crystal	space group	system	functional	electron affinity [eV]	measured
Li₂BeSiO₄ (lithium beryllium silicate)	Pc	(011) slab, outermost layer a half layer of Li, subsurface O, from the bulk band edges	HSE06	0.4	-
CsVF4	P2/c	(10-1) surface, ending in Cs2F2 over 3 F, from the bulk band edges	HSE06	1.3	-
CuPt-ordered Ga₂AsP(011̄8)	-	outermost layer Ga₂AsP, subsurface Ga₂AsP, from the bulk band edges	r²SCAN	3.8	-
C₁₄H₉CuNO₅(101̄)	P2₁	outermost layer CuO₂H₂, subsurface C₂H, from the bulk band edges	HSE06	3.2	-
BaY₂ZnO₅(100)	Pnma	outermost layer 2 O, subsurface Y, from the bulk band edges	HSE06	0.4	-
Ca₄As₂S(101)	I4̄2d	outermost layer a half layer of As, subsurface CaS, from the bulk band edges	HSE06	1.9	-
Bi2(SeO3)2(SeO4)	C2/c	(110) surface, ending in half a plane of O over O and Se, from the bulk band edges	HSE06	2.9	-
Al₄GeO₈(711̄)	C2/m	outermost layer Al₄GeO₈, subsurface Al₄GeO₈, from the bulk band edges	HSE06	3.4	-
KAl₂Br₇(101̄)	P2₁/c	outermost layer a half layer of Br, subsurface Br, a half layer of Br and AlBr, from the bulk band edges	r²SCAN+rVV10	2.8	-
defect chalcopyrite cadmium gallium selenide(102)	I4̄	outermost layer CdGa₂Se₃, subsurface Se, from the bulk band edges	HSE06	4.2	-
CdAl₄Sb₄S(011̄20)	R3m	outermost layer CdS, subsurface Al₄Sb₄, from the bulk band edges	HSE06	4.0	-
Ag₃NbSe₂S₂(010)	Cmm2	outermost layer a half layer of Ag, subsurface S, from the bulk band edges	r²SCAN+rVV10	3.2	-
rock-salt CaTe	Fm-3m	(210) surface, ending in half a plane of CaTe over CaTe, from the bulk band edges	r²SCAN+rVV10	3.0	CaTe (Fm-3m): electron affinity = 3.53 eV (temperature dependence of conductivity and thermionic emission)
MgNb₃O₈(401̄)	Cm	outermost layer 1.5 O (out of 2 O), subsurface Nb, from the bulk band edges	HSE06	3.5	-
Ga₂VMoO₆(110)	C2/c	outermost layer O, subsurface V, from the bulk band edges	HSE06	3.5	-
BaH₂TeO₂F₄(100)	Pmn2₁	outermost layer H, subsurface OF, from the bulk band edges	HSE06	1.5	-
Sn₂WO₅(110)	P2₁/c	outermost layer SnO, subsurface O, a half layer of Sn₂O₂ and SnWO, from the bulk band edges	r²SCAN+rVV10	3.7	-
Ba₂SiTe₂Se₂(001)	P2₁/m	outermost layer Ba, subsurface Te, from the bulk band edges	r²SCAN+rVV10	2.1	-
CaIn₂SnO₆(112̄0)	R3	outermost layer O, subsurface O and O, from the bulk band edges	HSE06	4.7	-
HgZn₃S₄(010)	Pmn2₁	outermost layer Zn₂S₂, subsurface S, from the bulk band edges	HSE06	4.2	-
Sr₃CuIrO₆(110)	C2/c	outermost layer SrO, subsurface O, from the bulk band edges	HSE06	2.5	-
BiNiTeO₆(0001)	P3̄1c	outermost layer a half layer of Bi, subsurface 3 O, from the bulk band edges	r²SCAN	4.3	-
cryolite-type sodium hexafluorogallate(101̄)	-	outermost layer F, subsurface F, from the bulk band edges	HSE06	1.4	-
BaMn2P2	I4/mmm	(101) surface, ending in half a plane of Ba over Mn, from the bulk band edges	r²SCAN	1.8	-